Simulation summary

Li<sub>3</sub>P (Fm-3m, cubic) by r²SCAN+D3(BJ) -> ν<sub>H</sub> 0.155, polycrystalline longitudinal elastic wave velocity v<sub>l</sub> 7.994 km s⁻¹, isotropic aggregate V<sub>S</sub> 5.106 km s⁻¹, elastic-constant Debye temperature T<sub>D</sub> 716.4 K
AgSb<sub>2</sub>AlS<sub>5</sub> (P3m1, trigonal) by HSEsol -> theoretical E<sub>g</sub> 0.00 eV
CuAgCl<sub>2</sub> (R-3m, rhombohedral) by GFN1-xTB (tight binding) -> CBM effective mass 0.53 mₑ
LuCsF<sub>4</sub> (R-3m, rhombohedral) by GGA-PBEsol -> CBM effective mass 0.45 mₑ
Nb<sub>2</sub>Zr<sub>3</sub>N<sub>5</sub> (R-3m, rhombohedral) by SevenNet-0 (machine-learned potential) -> wavenumber of the lowest-lying optical phonon at the Brillouin zone centre (negative if imaginary) 89.38 1/cm
SnSSe (P6<sub>3</sub>mc, hexagonal), -0.8% biaxial strain in the (0001) plane by GW (G₀W₀@PBE) (remark: doubtful: the step to a band edge, which was taken from another method's bands, may not hold here) -> theoretical E<sub>g</sub> 1.11 eV; vs measured: SnSSe (alloy, P-3m1): band gap = 1.59 eV (nanostructure, diffuse reflectance)
ordered Zr<sub>0.8</sub>Hf<sub>0.2</sub>N (R-3m, rhombohedral) by LDA (remark: doubtful: it includes the strain energy of another functional's geometry) -> E<sub>f</sub> -2.19 eV/atom
Sb, two-dimensional (2D) nanosheet by GGA-PBEsol -> ionization energy 4.77 eV
Fe<sub>2</sub>VTi (P4/mmm, tetragonal) by MACE-MPA-0 (machine-learned potential) -> elastic constant C<sub>44</sub> 86.93 GPa, ν<sub>H</sub> 0.282, polycrystalline longitudinal elastic wave velocity v<sub>l</sub> 6.161 km s⁻¹, isotropic aggregate V<sub>S</sub> 3.396 km s⁻¹, elastic-constant Debye temperature T<sub>D</sub> 487.3 K
TaLuO<sub>4</sub> (I-4m2, tetragonal) by LDA (remark: without LO-TO splitting) -> ω<sub>max</sub>(Γ) 720 1/cm
B<sub>4</sub>N<sub>3</sub>P (Pmm2, orthorhombic) by LDA (remark: doubtful: the gap is so narrow that the bands may be inverted) -> CBM effective mass 0.28 mₑ
cubic GaAs by bond-order (force field) -> volume 22.7 Å^3/atom; vs measured: volume = 22.59 Å³/atom (diffraction)
BaSrZr2O6 (Pmm2), -1% uniaxial strain along [010] by GGA-PBEsol -> first-shell Sr bond distance (max.) 3.217 Å, mean ε<sub>trans</sub> 0.245 %
ordered MgS<sub>0.5</sub>Te<sub>0.5</sub> (P3m1, trigonal), -2% biaxial strain in the (0001) plane by SevenNet-0 (machine-learned potential) -> elastic strain energy 5.147 meV atom⁻¹, mean in-plane stress σ<sub>∥</sub> (positive = tensile) -1.489 GPa
MoTa<sub>5</sub>C<sub>3</sub>N<sub>3</sub> (P3m1, trigonal), -1% uniaxial strain along [11-20] by revPBE -> D(E) averaged from about 0.4 eV below to about 0.4 eV above E<sub>F</sub> 0.342 states/eV per atom
TaTiO<sub>4</sub> (Cmmm, orthorhombic), -1% biaxial strain in the (100) plane by GGA-PBEsol -> D(E) averaged from about 0.2 eV below to about 0.2 eV above E<sub>F</sub> 0.579 states/eV per atom, spin polarisation near the Fermi level 14.83 %, maximum spin magnetic moment on a single atom 0.176 μ_B, elastic strain energy 4.116 meV atom⁻¹, mean in-plane stress σ<sub>∥</sub> (positive = tensile) -5.504 GPa
CdHgSSe (P3m1), +1.6% uniaxial strain along [0001] by LDA -> elastic strain energy 1.370 meV atom⁻¹, uniaxial stress σ (positive in tension) 1.075 GPa
B<sub>6</sub>N<sub>5</sub>P (R3, rhombohedral), -3.6% biaxial strain in the (0001) plane, other dimensions held by GGA-PBEsol -> static dielectric constant κ 7.5
spinel Ga<sub>2</sub>ZnO<sub>4</sub>, +1.2% uniaxial strain along [111] by PET-MAD-S 1.6 (machine-learned potential) -> elastic strain energy 1.283 meV atom⁻¹, uniaxial stress σ (positive in tension) 3.396 GPa
Mo<sub>2</sub>Ti<sub>2</sub>CN (Imm2, orthorhombic) by vdW-DF-C09 -> D(E) averaged from about 0.2 eV below to about 0.2 eV above E<sub>F</sub> 0.734 states/eV per atom
NbRuMn<sub>2</sub>O<sub>6</sub> (R3, rhombohedral) by r²SCAN+rVV10 (remark: not the ground state; doubtful) -> D(E) averaged from about 0.2 eV below to about 0.2 eV above E<sub>F</sub> 0.324 states/eV per atom, spin polarisation near the Fermi level 100 %, maximum spin magnetic moment on a single atom 4.415 μ_B
Mo<sub>2</sub>WTa<sub>2</sub> (Fmmm, orthorhombic), -0.8% uniaxial strain along [001] by PET-OMAD-S (machine-learned potential) -> volume 16.2 Å^3/atom
ZnSiSb<sub>2</sub> (R3m, rhombohedral) by MACE-MPA-0 (machine-learned potential) -> volume 28.7 Å^3/atom
RbYCr2O6 (P4/mmm), spins alternating (110) planes by GGA-PBE -> volume 11.2 Å^3/atom
ordered Sn<sub>0.5</sub>Ge<sub>0.5</sub>N (I-42d, tetragonal) by PET-OMat-S (machine-learned potential) (remark: without LO-TO splitting) -> ω<sub>max</sub>(Γ) 736 1/cm
PtIrSi<sub>2</sub> (Pmm2, orthorhombic) by PET-OMat-S (machine-learned potential) -> incompressibility 191 GPa
PtNa<sub>2</sub>O<sub>2</sub> (Immm, orthorhombic), +0.5% uniaxial strain along [001] by r²SCAN -> wavenumber of the lowest-lying optical phonon at the Brillouin zone centre (negative if imaginary) 136.5 1/cm, average high-frequency dielectric constant 4.143, polarization-averaged long-wavelength refractive index 2.035
ordered ZrS<sub>1.5</sub>Se<sub>0.5</sub> (P3m1, trigonal) by LDA (remark: doubtful: the gap is so narrow that the bands may be inverted) -> harmonic average of the effective mass of holes over crystal directions 0.279 mₑ
Ga<sub>6</sub>BAs<sub>3</sub>Sb<sub>4</sub> (R3m, rhombohedral) by PET-OMat-S (machine-learned potential) -> volume 25.6 Å^3/atom
InAlNSb (P3m1), +4.5% shear strain between [11-20] and [1-100] by GGA-PBEsol -> average nearest-neighbor distance 2.146 Å, shortest N nearest-neighbour distance 1.862 Å, first-shell N bond distance (max.) 1.862 Å
NbWTe4 (No. 187), (0001)-plane biaxial strain: -3% by rev-vdW-DF2 -> a 3.505 Å, lattice constant c 14.23 Å, ρ 8.634 g/cm³, average nearest-neighbor distance 2.762 Å, shortest W nearest-neighbour distance 2.737 Å, first-shell W bond distance (max.) 2.737 Å
Al<sub>2</sub>GaN<sub>3</sub> (P3m1, trigonal) by HSE06@PBE -> theoretical E<sub>g</sub> 4.08 eV; vs measured: Al2GaN3 (alloy, P63mc): band gap = 4.87 eV (film, optical transmittance and reflectance)